compound & space group & method & result & measured \\
\hline
La1 O4 Sr1 & No. 8 & hybrid DFT (HSE06) & highest vibration at Γ, without the longitudinal shift, in HSE06 1276 cm⁻¹; strength of the strongest infrared line in HSE06 706 km/mol per formula unit; strength per volume of all the infrared lines in HSE06 28.00 km/mol per Å³; share of the strongest infrared line in the strength of all, in HSE06 25 %; frequency of the strongest infrared line in HSE06 333 cm⁻¹ & - \\
ScInSe3 & Cmc21 & HSE06+D3 & highest vibration at Γ, without the longitudinal shift, in HSE06 295 cm⁻¹; share of the strongest infrared line in the strength of all, in HSE06 29 %; strength of the strongest infrared line in HSE06 518 km/mol per formula unit; strength per volume of all the infrared lines in HSE06 14.58 km/mol per Å³; frequency of the strongest infrared line in HSE06 209 cm⁻¹ & - \\
S5 Sb1 Se1 & No. 1 & HSE06+D3 & highest vibration at Γ, without the longitudinal shift, in HSE06 518 cm⁻¹; scattering efficiency of the strongest Raman line between 150 and 450 cm⁻¹ in HSE06 990.9 10⁻⁹ per cm and steradian; share of the strongest Raman line between 150 and 450 cm⁻¹ in the spectrum's area, in HSE06 7 %; scattering efficiency of all the Raman lines between 150 and 450 cm⁻¹, longitudinal ones aside, in HSE06 8391.9 10⁻⁹ per cm and steradian & - \\
tetragonal spinel manganese orthotitanate & - & hybrid DFT (HSE06) & highest vibration at Γ, without the longitudinal shift, in HSE06 698 cm⁻¹; strength of the strongest infrared line in HSE06 1569 km/mol per formula unit; strength per volume of all the infrared lines in HSE06 86.38 km/mol per Å³; share of the strongest infrared line in the strength of all, in HSE06 22 %; frequency of the strongest infrared line in HSE06 274 cm⁻¹ & - \\
Bi2 O2 S3 Sr2 & No. 12 & hybrid DFT (HSE06) & highest vibration at Γ, without the longitudinal shift, in HSE06 591 cm⁻¹; scattering efficiency of the strongest Raman line above 50 cm⁻¹ in HSE06 2402.8 10⁻⁹ per cm and steradian; scattering efficiency of all the Raman lines above 50 cm⁻¹, longitudinal ones aside, in HSE06 6887.9 10⁻⁹ per cm and steradian; share of the strongest Raman line in the spectrum's area, in HSE06 35 %; frequency of the strongest Raman line in HSE06 255 cm⁻¹ & - \\
phosphoryl bromide & No. 62 & HSE06+D3 & highest vibration at Γ, without the longitudinal shift, in HSE06 1286 cm⁻¹; share of the strongest infrared line in the strength of all, in HSE06 34 %; strength of the strongest infrared line in HSE06 433 km/mol per formula unit; strength per volume of all the infrared lines in HSE06 9.29 km/mol per Å³; frequency of the strongest infrared line in HSE06 475 cm⁻¹ & - \\
Mn1 Se4 Tb2 & No. 227 & hybrid DFT (HSE06) & highest vibration at Γ, without the longitudinal shift, in HSE06 200 cm⁻¹; strength of the strongest infrared line in HSE06 953 km/mol per formula unit; strength per volume of all the infrared lines in HSE06 9.06 km/mol per Å³; share of the strongest infrared line in the strength of all, in HSE06 53 % & - \\
Fe2Ti2O7 & C2/m & hybrid DFT (HSE06) & highest vibration at Γ, without the longitudinal shift, in HSE06 921 cm⁻¹; scattering efficiency of the strongest Raman line above 50 cm⁻¹ in HSE06 260.2 10⁻⁹ per cm and steradian; scattering efficiency of all the Raman lines above 50 cm⁻¹, longitudinal ones aside, in HSE06 1840.7 10⁻⁹ per cm and steradian; share of the strongest Raman line in the spectrum's area, in HSE06 14 % & - \\
3R-zirconium dichloride & No. 160 & HSE06+D3 & highest vibration at Γ, without the longitudinal shift, in HSE06 360 cm⁻¹; scattering efficiency of the strongest Raman line above 50 cm⁻¹ in HSE06 3621.1 10⁻⁹ per cm and steradian; share of the strongest Raman line in the spectrum's area, in HSE06 70 %; scattering efficiency of all the Raman lines above 50 cm⁻¹, longitudinal ones aside, in HSE06 5203.3 10⁻⁹ per cm and steradian; frequency of the strongest Raman line in HSE06 272 cm⁻¹ & - \\
melilite-type Ba2CoGe2O7 & - & hybrid DFT (HSE06) & highest vibration at Γ, without the longitudinal shift, in HSE06 846 cm⁻¹; strength of the strongest infrared line in HSE06 1529 km/mol per formula unit; strength per volume of all the infrared lines in HSE06 32.34 km/mol per Å³; share of the strongest infrared line in the strength of all, in HSE06 24 % & - \\
Ba2 Ir3 O8 & No. 12 & hybrid DFT (HSE06) & highest vibration at Γ, without the longitudinal shift, in HSE06 655 cm⁻¹; strength of the strongest infrared line in HSE06 2130 km/mol per formula unit; strength per volume of all the infrared lines in HSE06 42.93 km/mol per Å³; share of the strongest infrared line in the strength of all, in HSE06 25 %; frequency of the strongest infrared line in HSE06 523 cm⁻¹ & - \\
La1 Mn1 O6 Sb1 Sr1 & No. 7 & hybrid DFT (HSE06) & highest vibration at Γ, without the longitudinal shift, in HSE06 684 cm⁻¹; strength of the strongest infrared line in HSE06 857 km/mol per formula unit; strength per volume of all the infrared lines in HSE06 56.63 km/mol per Å³; share of the strongest infrared line in the strength of all, in HSE06 11 % & - \\
Ca2 O7 Sr1 Ti2 & No. 36 & hybrid DFT (HSE06) & highest vibration at Γ, without the longitudinal shift, in HSE06 835 cm⁻¹; strength of the strongest infrared line in HSE06 4701 km/mol per formula unit; strength per volume of all the infrared lines in HSE06 126.75 km/mol per Å³; share of the strongest infrared line in the strength of all, in HSE06 25 %; frequency of the strongest infrared line in HSE06 170 cm⁻¹ & - \\
niter (potassium nitrate) & - & HSE06+D3 & highest vibration at Γ, without the longitudinal shift, in HSE06 1544 cm⁻¹; share of the strongest infrared line in the strength of all, in HSE06 44 %; strength of the strongest infrared line in HSE06 776 km/mol per formula unit; strength per volume of all the infrared lines in HSE06 22.68 km/mol per Å³; frequency of the strongest infrared line in HSE06 1473 cm⁻¹ & - \\
Al2 Cu2 S1 Se3 & No. 5 & hybrid DFT (HSE06) & highest vibration at Γ, without the longitudinal shift, in HSE06 415 cm⁻¹; strength of the strongest infrared line in HSE06 608 km/mol per formula unit; strength per volume of all the infrared lines in HSE06 13.02 km/mol per Å³; share of the strongest infrared line in the strength of all, in HSE06 28 %; frequency of the strongest infrared line in HSE06 415 cm⁻¹ & - \\
Cu2NiSiO5 & C2/m & hybrid DFT (HSE06) & highest vibration at Γ, without the longitudinal shift, in HSE06 973 cm⁻¹; strength of the strongest infrared line in HSE06 883 km/mol per formula unit; strength per volume of all the infrared lines in HSE06 50.18 km/mol per Å³; share of the strongest infrared line in the strength of all, in HSE06 17 % & - \\
Ag1 F3 Mg1 & No. 167 & hybrid DFT (HSE06) & highest vibration at Γ, without the longitudinal shift, in HSE06 492 cm⁻¹; strength of the strongest infrared line in HSE06 403 km/mol per formula unit; strength per volume of all the infrared lines in HSE06 19.73 km/mol per Å³; share of the strongest infrared line in the strength of all, in HSE06 33 %; frequency of the strongest infrared line in HSE06 281 cm⁻¹ & - \\
S4 Sn3 Sr1 & No. 166 & hybrid DFT (HSE06) & highest vibration at Γ, without the longitudinal shift, in HSE06 254 cm⁻¹ & - \\
Gd1 K1 S2 & No. 166 & hybrid DFT (HSE06) & highest vibration at Γ, without the longitudinal shift, in HSE06 266 cm⁻¹ & - \\
Cs2 Sn1 Te4 & No. 62 & HSE06+D3 & highest vibration at Γ, without the longitudinal shift, in HSE06 204 cm⁻¹; scattering efficiency of the strongest Raman line above 50 cm⁻¹ in HSE06 38951.0 10⁻⁹ per cm and steradian; share of the strongest Raman line in the spectrum's area, in HSE06 25 %; scattering efficiency of all the Raman lines above 50 cm⁻¹, longitudinal ones aside, in HSE06 158297 10⁻⁹ per cm and steradian & - \\
Ba1 Ca1 Sn1 & No. 62 & hybrid DFT (HSE06) & highest vibration at Γ, without the longitudinal shift, in HSE06 172 cm⁻¹; strength of the strongest infrared line in HSE06 138 km/mol per formula unit; strength per volume of all the infrared lines in HSE06 6.44 km/mol per Å³; share of the strongest infrared line in the strength of all, in HSE06 19 % & - \\
Ag1 Cu2 P1 S4 & No. 82 & hybrid DFT (HSE06) & highest vibration at Γ, without the longitudinal shift, in HSE06 506 cm⁻¹; strength of the strongest infrared line in HSE06 1177 km/mol per formula unit; strength per volume of all the infrared lines in HSE06 13.43 km/mol per Å³; share of the strongest infrared line in the strength of all, in HSE06 58 %; frequency of the strongest infrared line in HSE06 496 cm⁻¹ & - \\
delafossite copper gallium oxide & No. 166 & hybrid DFT (HSE06) & highest vibration at Γ, without the longitudinal shift, in HSE06 729 cm⁻¹; strength of the strongest infrared line in HSE06 1386 km/mol per formula unit; strength per volume of all the infrared lines in HSE06 47.57 km/mol per Å³; share of the strongest infrared line in the strength of all, in HSE06 66 %; frequency of the strongest infrared line in HSE06 379 cm⁻¹ & highest zone-centre phonon 729 cm⁻¹ (rhombohedral delafossite, Raman spectroscopy) \\
Ge1 O4 Si1 & No. 82 & hybrid DFT (HSE06) & highest vibration at Γ, without the longitudinal shift, in HSE06 1054 cm⁻¹; strength of the strongest infrared line in HSE06 2050 km/mol per formula unit; strength per volume of all the infrared lines in HSE06 45.29 km/mol per Å³; share of the strongest infrared line in the strength of all, in HSE06 48 %; frequency of the strongest infrared line in HSE06 1007 cm⁻¹ & - \\